| Formula | Symmetry | Case | Functional | Remark | Result | experiment |
|---|---|---|---|---|---|---|
| TaHfSe4 | - | ultrathin sheet, biaxially strained in-plane by -3% | DFT-PBE | - | density of states within about 0.4 eV of the Fermi level 0.366 states/eV per atom | - |
| trigonal AlGa2As3 | P3m1, no. 156 | neutral As-on-Ga antisite (As_Ga) (site 2 of 2), biaxially strained by +3% in the (0001) plane ({111} in cubic notation), cell of 24 atoms | DFT-PBEsol | - | mean outward shift of the defect site's first shell of neighbours 0.087 Å; largest shift of a host atom 0.120 Å | - |
| rhombohedral ordered Mg0.4Zn0.6O | R3m, no. 160 | - | DFT-HSE06 | - | computed widest gap near the Fermi level 2.869 eV; computed gap between filled and empty levels 2.869 eV | Mg0.4Zn0.6O (alloy, wurtzite, P63mc): optical gap 4.35 eV (film, 298 K, approximate, excitonic absorption edge, barrier layers, optical transmittance) |
| monoclinic Zr2HfN3 | C2/m, no. 12 | - | DFT-PBE | - | density of states within about 0.4 eV of the Fermi level 0.309 states/eV per atom | - |
| monoclinic Nb2Mn2O7 | C2/m, no. 12 | - | DFT-PBEsol | not the ground state | mean distance from Nb to its 4 nearest neighbours 1.874 Å | - |
| monoclinic Nb2ScYO8 | P2, no. 3 | - | DFT-PBE | - | volume 12.4 Å³ per atom | - |
| monoclinic Zn2MgO3 | Cm, no. 8 | - | DFT-PBEsol | - | lattice constant a 11.76 Å; lattice constant b 3.255 Å; lattice constant c 7.634 Å | - |
| ScB2N3 | C2/m | (110) surface, 7.6 Å film | DFT (LDA) | - | ionization energy 5.07 eV | - |
| hexagonal tantalum(IV) carbide (TaC) | P63mc, no. 186 | neutral missing Ta atom (v_Ta) (site 2 of 2), supercell of 32 atoms | DFT-r2SCAN | - | mean outward shift of the defect site's first shell of neighbours 0.222 Å; largest shift of a host atom 0.610 Å | - |
| fluorite-type cobalt disilicide | - | neutral interstitial Co (Co_i), supercell of 24 atoms | DFT-PBEsol | - | density of states within about 0.4 eV of the Fermi level 0.345 states/eV per atom | - |
| AlB2-type zirconium boride | - | neutral missing B atom (v_B), supercell of 24 atoms, under boron-rich conditions | DFT-PBE | - | formation energy 3.78 eV | - |
| ZnO | F-43m | Ga substituting for Zn, 1 in 16 | DFT-PBE | - | lattice constant a 4.626 Å; mean distance from the doped site to its 4 nearest neighbours 1.904 Å; change in volume per atom 0.620 % | - |
| FeNi2Pt | P4/mmm | - | DFT-PBEsol | - | density of states within about 0.4 eV of the Fermi level 0.895 states/eV per atom; spin polarisation near the Fermi level -54.82 %; largest spin moment on one atom 3.035 μB; energy of mixing from FeNi3 and FePt3 in the Pm-3m structure -40.86 meV/atom | - |
| monoclinic Al4GeO8(001) | C2/m, no. 12 | 7.6 Å thick | PBE+D3 | - | computed smallest direct gap 1.814 eV | - |
| graphite (carbon) | P63/mmc, no. 194 | ultrathin sheet, 2-layer | DFT (LDA) | - | work function 4.52 eV | C (graphene monolayer, P63/mmc): work function 4.4 eV (monolayer, UPS) |
| orthorhombic In3P2As | C2221, no. 20 | - | DFT-PBE | - | formation energy -0.23 eV per atom | - |